Simulation summary

Formula & Space group & System & Method & Volume per atom [Å³/atom] & measured \\
\hline
t-lanthanum niobate & - & (001) biaxial strain, ε = +1.6% & DFT-PBEsol & 14.1 & unstrained LaNbO4 (C2/c): volume 13.85 Å³/atom (diffraction) \\
cubic LiZrPdGa & F$\bar{4}$3m & - & DFT-PBEsol & 15.3 & - \\
orthorhombic SnSi$_3$CGe$_3$ & Pmm2 & - & DFT-PBEsol & 19.6 & - \\
LiAgTe & F-43m & - & HSEsol & 23.0 & - \\
tetragonal V$_4$Al$_3$ & I4/mmm & - & MS0 & 14.3 & - \\
monoclinic ordered ZnS$_{0.6}$Te$_{0.4}$ & C2 & uniaxially strained by -3% along [010] & hybrid DFT (HSE06) & 23.0 & - \\
orthorhombic Pb$_2$SnS$_3$ & Immm & (010) biaxial strain, ε = +1% & DFT-PBEsol & 25.4 & - \\
zinc blende ZnO & - & (110) biaxial strain, ε = +1.6% & vdW-DF2 & 13.3 & unstrained ZnO (P63mc): volume 11.80 Å³/atom (diffraction) \\